CaCu5-type NdPt<sub>5</sub>, uniaxial [0001] strain of +2%; DFT (PBE); D(E) averaged from about 0.2 eV below to about 0.2 eV above E<sub>F</sub> 1.765 states/eV per atom; spin polarization around the Fermi energy 58.84 %; maximum spin magnetic moment on a single atom 3.033 μ_B; stress along the uniaxial loading direction (positive for tension) 5.173 GPa
L10 NiFe (P4/mmm, tetragonal), uniaxial [001] strain of +0.75%; DFT (PBEsol); magnetization M 1.64 μB/atom; vs observed: unstrained NiFe (alloy, Fm-3m): saturation moment per atom = 1.64 μB (magnetic induction)
HfGe<sub>2</sub>SiO<sub>8</sub> (P3, trigonal), +2.4% biaxial strain parallel to (0001), zero out-of-plane strain; DFT (PBE); average nearest-neighbour interatomic distance 1.718 Å; shortest Ge–X distance (X in the first shell) 1.739 Å; longest center-to-vertex distance in the Ge coordination polyhedron 1.774 Å
FeMo<sub>7</sub> (Im-3m, cubic); SevenNet-0 (machine-learned potential) (remark: without LO-TO splitting); top zone-centre optical mode 159 cm⁻¹
Pt<sub>4</sub>GeSi<sub>3</sub> (Pm, monoclinic), uniaxial [010] strain of +1.6%; CHGNet 0.3.0 (machine-learned potential); volume 16.3 Å³/atom
WCrB<sub>8</sub> (C2/m, monoclinic); DFT (PBE); volume 8.0 Å³/atom
RbAlPBr (Cc), +0.5% biaxial strain in the (100) plane; DFT (PBEsol); average electron effective mass 0.29 m0
CdB2CSi (Ima2), at 9 GPa; DFT (PBEsol); theoretical VBM–CBM gap 0.00 eV